Calculated properties

[r²SCAN] Lu2Si2O7 (No. 227): volume per atom = 9.8 Å3/atom; vs experimental value: Lu2Si2O7 (C2/m): volume = 12.51 Å³/atom (293 K, diffraction)
[GGA-PBEsol] ordered Sn0.5Si0.25Ge0.25O2 (No. 1), under biaxial strain of +1.6% in the (010) plane, other dimensions fixed: average distance from each atom to its closest neighbor = 1.783 angstrom, shortest Ge nearest-neighbour distance = 1.748 angstrom, longest Ge bond length in the first coordination shell = 1.751 angstrom
[GGA-PBE] NbZrGe2O8 (I-4m2) (remark: doubtful: it includes the strain energy of another functional's geometry): enthalpy of formation = -2.17 eV per atom
[MACE-MPA-0 (machine-learned potential)] HgInS2 (No. 194) (remark: without LO-TO splitting): ω_max(Γ) = 220 cm^-1
[PBE0] CdZnO2 (P3m1): calculated VBM–CBM gap = 1.99 eV
[MACE-MPA-0 (machine-learned potential)] Pt2Ni2SiGe3 (Pm), +1% biaxial strain in the (001) plane: E_strain = 1.780 meV/atom, average in-plane stress (tensile positive) = 1.901 GPa
[GGA-PBEsol] Ti8CN7 (No. 65), (001) biaxial strain, ε = +1%: density of states within about 0.4 eV of the Fermi energy = 0.396 states/eV per atom
[GGA-PBE] L10 NiCu (P4/mmm), -0.8% biaxial strain in the (001) plane (remark: doubtful): density of states within about 0.2 eV of the Fermi energy = 1.117 states/eV per atom
[GGA-PBE] Cd4Zn3S7 (No. 44): D_calc = 4.411 g/cm³, average distance from each atom to its closest neighbor = 2.441 angstrom, a-axis length = 4.029 angstrom, cell length b = 28.61 angstrom, cell parameter along the c axis = 5.685 angstrom, avg. NN distance at the S site (4 neighbors) = 2.481 angstrom
[rev-vdW-DF2] BN (P-6m2), +2% biaxial strain in the (0001) plane: E_strain = 22.51 meV/atom, average in-plane stress (tensile positive) = 19.78 GPa
[SevenNet-0+D3(BJ) (machine-learned potential)] ordered GaTe0.25Se0.25S0.5 (No. 160): c44 = 6.92 GPa, polycrystalline Poisson's ratio ν (Hill average) = 0.267
[DFT-LDA] Ag6InSn (P4/mmm), +2% uniaxial strain along [001]: density of states within about 0.2 eV of the Fermi energy = 0.305 states/eV per atom